First-principles data

compound; space group; system; theory; average volume per atom [A^3/atom]; measured
Zn6S4TeSe; R3; -; Stillinger-Weber (force field); 21.9; -
InGaO3; R-3; -3% uniaxial strain along [11-20]; PET-OMat-S (machine-learned potential); 11.5; unstrained InGaO3 (P63/mmc): volume = 11.42 Å³/atom (diffraction)